In the lab, HFeO2 (goethite, Pnma) shows an ordered moment of 3.8 μB (for Fe).
Task: estimate the PW91 result for HFeO₂ (C2/c, monoclinic).
Answer: maximum atom-resolved spin moment 3.561 μ_B

Q: What does DFT (LDA) give for a nanosheet of Hf₂ZrSnS₈ (on the lattice of Hf2TiSnS8)?
A: The theoretical band gap E_g is 0.70 eV.

Task: estimate the DFT (PBE) result for Hf4Cr5Mn3 (P63/mmc).
Answer: maximum atom-resolved spin moment 0.890 μ_B

Task: estimate the DFT (LDA) result for CsSc₃Au₂Te₆ (C2/m, monoclinic) (+1.5% uniaxial strain along [010]).
Answer: theoretical band gap E_g 0.00 eV

In the lab, unstrained Sn (I41/amd) shows a volume of 27.06 Å³/atom (298 K, diffraction).
Q: What does PET-OMAD-S (machine-learned potential) give for Sn (Imma, orthorhombic) (-1.5% biaxial strain in the (001) plane) (remark: doubtful)?
A: The atomic volume is 26.2 Å^3/atom.

Task: estimate the SevenNet-l3i5 (machine-learned potential) result for HfZrO₄ (Pc, monoclinic).
Answer: atomic volume 11.5 Å^3/atom

Task: estimate the SevenNet-0 (machine-learned potential) result for SnGe₂O₆ (C222, orthorhombic) (at 8 GPa).
Answer: atomic volume 12.6 Å^3/atom

Q: What does DFT (PBE) give for MgFeF4 (Cmmm) (-0.75% uniaxial strain along [001])?
A: The maximum atom-resolved spin moment is 3.701 μ_B.